DFT results

Within PBE+D3, SrAg2Si2 (No. 139) ((001) in-plane biaxial strain of +2%) is found to have a volume per atom of 20.4 A^3/atom. Experimentally, unstrained SrAg2Si2 (I4/mmm) has a volume of 20.11 Å³/atom (diffraction). NiCdZnO3 (No. 44) was studied in DFT (PBEsol), where its volume per atom equals 12.8 A^3/atom. Within DFT (PBEsol), Ni5CuAl6 (No. 65) is found to have a volume per atom of 11.9 A^3/atom. cubic magnesium germanide was studied in DFT (LDA), where its volume per atom equals 20.7 A^3/atom. ordered Mg0.5Zn0.5O (No. 156) ((0001) in-plane biaxial strain of -3.6%) was studied in PET-OMat-S (machine-learned potential), where its volume per atom equals 11.7 A^3/atom. Within SCAN, FeCoZnSi (F-43m) (at 9 GPa) is found to have a volume per atom of 11.1 A^3/atom. Within DFT (PBE), Ba3Ti2SnO9 (No. 65) is found to have a volume per atom of 13.5 A^3/atom. Within DFT (PBEsol), RhCuAl4 (No. 97) is found to have a volume per atom of 15.0 A^3/atom. ScAlN2 (P4/mmm) was studied in rSCAN, where its volume per atom equals 10.0 A^3/atom. Within DFT (r2SCAN), ordered Hf0.5Zr0.5WP2 (No. 25) ((010) in-plane biaxial strain of -0.75%) is found to have a volume per atom of 16.0 A^3/atom. PtO2 (Fm-3m) was studied in SevenNet-l3i5 (machine-learned potential), where its volume per atom equals 9.5 A^3/atom. CaBe2As2 (P-3m1) was studied in DFT (r2SCAN), where its volume per atom equals 17.7 A^3/atom.